LDA gives Cs<sub>2</sub>MnF<sub>6</sub> (caesium hexafluoromanganate(IV)) [P-3m1] a magnetic moment per atom of 0.3 μ_B/atom.
HSE06+D3(BJ) predicts that HgF (mercury(I) fluoride) [P6<sub>3</sub>mc] has a theoretical VBM–CBM gap of 0.0 eV.
MACE-MPA-0 (machine-learned potential) gives LaNiIn [P-62m] a volume of 23 A^3/atom.
PBEsol predicts that Mn<sub>2</sub>B (dimanganese boride) [I4/mcm] has a theoretical VBM–CBM gap of 0.0 eV. In experiments on Mn2B (phase not stated), the band gap is 0 eV (a metal, no gap).
r²SCAN gives La<sub>4</sub>SbP<sub>2</sub>Te [P2/m] a volume of 31 A^3/atom.
HSE03 predicts that NbW<sub>5</sub>Mo [Fmm2] ((010) in-plane biaxial strain of +2%) has a DOS within ~0.2 eV of E<sub>F</sub> of 0.367 states/eV per atom.
r²SCAN+rVV10 gives Hf2TiSe3Te3 [P3m1] a real part of the complex refractive index at 589 nm of 2.960, a real part of the complex refractive index at 193 nm of 1.865 and a k (193 nm) of 1.805.
PBEsol predicts that CaNi<sub>2</sub>As<sub>2</sub> [P4/nmm] has a volume of 16 A^3/atom.
rMS-RPBEl predicts that EuNiSnGe<sub>2</sub> [I4mm] (in the unit cell of CaNiSnGe<sub>2</sub>) has a DOS within ~0.2 eV of E<sub>F</sub> of 0.588 states/eV per atom, a spin polarization around the Fermi energy of 44.47 % and a maximum local spin moment of 6.553 μB.
r²SCAN gives Sn6Ge7Pb3 [Pm] (at 2 GPa) a cell length a of 7.542 Å, a b of 4.337 Å, a cell length c of 14.46 Å, a theoretical density of 6.467 g cm⁻³, a mean distance to the closest neighbouring atom of 2.613 Å and a shortest center-to-vertex distance in the Sn coordination polyhedron of 2.588 Å.
HSE06 gives KRbU2O6 [Fm-3m] (+2% uniaxial strain along [111]) a magnetic moment per atom of 0.2 μ_B/atom.
LDA predicts that SbAsTe<sub>3</sub> [P1] (remark: doubtful: it includes the strain energy of another functional's geometry) has an energy relative to the ordered P21/m structure of 7.148 meV/atom.
r²SCAN predicts that alpha-NbPd<sub>3</sub> ((110) in-plane biaxial strain of +1.5%) has a volume of 16 A^3/atom. When unstrained NbPd3 (I4/mmm) is measured, the volume is 15.01 Å³/atom (diffraction).
PET-MAD-S 1.6 (machine-learned potential) gives hexagonal strontium nickelate [P6<sub>3</sub>/mmc] ((11-20) in-plane biaxial strain of +2.4%) a strain energy E<sub>s</sub> of 10.66 meV/atom and an avg. in-plane stress (+ = tension) of 5.691 GPa.
rev-vdW-DF2 gives Mo3WSe8 [Pm] an energy relative to the ordered R3m structure of 0.480 meV/atom.
PBEsol+DMFT gives ZrCo<sub>2</sub>Sb [P6<sub>3</sub>/mmc] a largest local d moment surviving at long times in the paramagnet of 0.248 μB, a largest instantaneous d-shell moment m<sub>inst</sub> of 1.406 μB and an effective mass enhancement of 1.447.
PBEsol predicts that Mg<sub>4</sub>Pd<sub>3</sub>In [P4/mmm] (+2.4% [001] uniaxial strain) has a volume of 17 A^3/atom.
GAM gives TiTa2NiAl8 [Fmmm] (Fmmm order with 100% unlike pairs) (remark: doubtful: it includes the strain energy of another functional's geometry) a formation enthalpy of -0.3 eV/atom.
SevenNet-l3i5 (machine-learned potential) gives ordered Mg<sub>0.5</sub>Zn<sub>1.5</sub>BeTe<sub>3</sub> [P3m1] a formation enthalpy of -0.5 eV/atom.
r²SCAN predicts that AcLaTl<sub>2</sub>Te<sub>3</sub>Se [C2/m] ((001) in-plane biaxial strain of -1%) has a hole effective mass m<sub>h</sub>* harmonically averaged over directions of 0.312 m0, a strain energy E<sub>s</sub> of 1.211 meV/atom and an avg. in-plane stress (+ = tension) of -0.510 GPa.
PBEsol predicts that CaNi<sub>2</sub>Pd<sub>2</sub>Al<sub>6</sub> [Amm2] has a DOS within ~0.4 eV of E<sub>F</sub> of 0.391 states/eV per atom.
r²SCAN+D3(BJ) predicts that C<sub>16</sub>H<sub>22</sub>Br<sub>6</sub>F<sub>2</sub>As<sub>2</sub>Sn [P-1] has a theoretical VBM–CBM gap of 2.3 eV.
rVV10 gives HfV2SnS8 [P2/m] (spins ferromagnetic) a theoretical VBM–CBM gap of 0.0 eV.
HSE06 gives La<sub>4</sub>Cu<sub>4</sub>O<sub>4</sub>SSe<sub>3</sub> [P4mm] (+1.6% strain along the [110] axis, no transverse cell relaxation) a theoretical smallest direct gap of 2.710 eV and a hole effective mass m<sub>h</sub>* harmonically averaged over directions of 0.645 m0.